DFT results

W₁₁Mo₂C₁₃ (P-6m2) (metal: Al, role: anode) was studied in r²SCAN, where its average potential for aluminum uptake down to 0.05 V equals 0.08 V, its aluminum storage capacity with a lower cutoff voltage of 0.05 V equals 1843 mAh/g and its volume change on Al uptake down to 0.05 V equals 305 %.
Within r²SCAN, LaGdCuO₄ (I4mm) is found to have a V/N of 13.5 A^3/atom.
brownmillerite Sr₂FeScO₅ was studied in r2SCAN+U, where its site magnetic moment (max.) equals 3.69 Bohr magnetons, its J_s equals 0.00 T and its ferromagnetic stabilization energy relative to the lowest competing magnetic order equals -127 meV per magnetic atom.
Ba3UO6 (Fm-3m) was studied in r²SCAN, where its V/N equals 19.2 A^3/atom.
ScCrFeSi₂ (Cmme) (double counting: fixed, kelvin: 600) was studied in PBEsol+DMFT at 600 K with a fixed double counting, where its magnetic-ion contribution to the states at the poorer edge of the DMFT gap (0 if there is no gap or a wide band sets it) equals 0.0 %.
Sc₂Fe₄Co₇ (R-3m) was studied in GGA-PBE, where its E_form equals -0.11 eV per atom.
Within r2SCAN+rVV10, Mg₂In₂Se₅ (P1) is found to have a magnetic moment per atom of 0.00 μB per atom.
Within r²SCAN, Sr₂GdInTe₄ (I4/mmm) is found to have a ρ of 5.54 g/cc, an energy above the convex hull of competing phases of 58 meV/atom and a cohesive energy of the solid of 3.93 eV per atom.
Na₂Mn₅F₁₂ (P1) was studied in r²SCAN, where its magnetic moment per atom equals 0.00 μB per atom.
ThNi₃Ir₂ (Cmmm) was studied in r²SCAN, where its magnetic moment per atom equals 0.00 μB per atom.
Within r²SCAN, InNbO₃ (Fd-3m) is found to have a ρ of 5.74 g/cc, a cohesive energy of the solid of 5.75 eV per atom and a density of states at the Fermi level of 0.048 per eV per atom.
RbNi₂S₂ (I4/mmm) was studied in r²SCAN, where its V/N equals 19.1 A^3/atom.
Within HSE, SrThSnTe₄ (I2₁2₁2₁) is found to have a calculated band gap of 1.74 eV.
Sc₇Ni₆Sb₇ (R3) was studied in GGA-PBE, where its V/N equals 19.8 A^3/atom.
Li2CaAs2 (I4/mmm) was studied in r2SCANh, where its calculated band gap equals 0.13 eV.
Ba₂ThS₆ (P4₂/nmc) was studied in HSE, where its calculated E_g^dir equals 2.33 eV. In the lab, Ba2ThS6 (P42/nmc) shows a band gap of 2.46 eV (optical measurement).
Within r2SCAN+U, LiV₂O₅ (Cmc2₁) is found to have a site magnetic moment (max.) of 0.62 Bohr magnetons.
BaAu₂P₄ (Fddd) was studied in r²SCAN, where its magnetic moment per atom equals 0.00 μB per atom.
Within r2SCAN+rVV10, K2CaHfSe4 (P2/m) (remark: the crystal is unstable) is found to have an energy to release solid Se of 2.49 eV per Se atom.
Within r2SCANh, Li3O(N3) (R3m) is found to have a magnetic moment per atom of 0.00 μB per atom.
Within r²SCAN, Ti₈Co₁₆Ga₃Ge₄C₂ (Fmmm) is found to have a ρ of 7.88 g/cc, an energy above the convex hull of competing phases of 93 meV/atom, a cohesive energy of the solid of 5.02 eV per atom and a density of states at the Fermi level of 0.27 per eV per atom.
Na3Li4Cu2Br11 (P-1) was studied in r²SCAN, where its magnetic moment per atom equals 0.00 μB per atom.
Within r²SCAN, Na2Fe(SO4)F2 (C2/c) is found to have a magnetic moment per atom of 0.00 μB per atom.
Within r²SCAN, YFeN₂ (P4/nmm) is found to have a site magnetic moment (max.) of 2.45 Bohr magnetons, a J_s of 0.00 T, a magnitude of the spin polarization at the Fermi level of 0.0 % and a ferromagnetic stabilization energy relative to the lowest competing magnetic order of -372.7 meV per magnetic atom.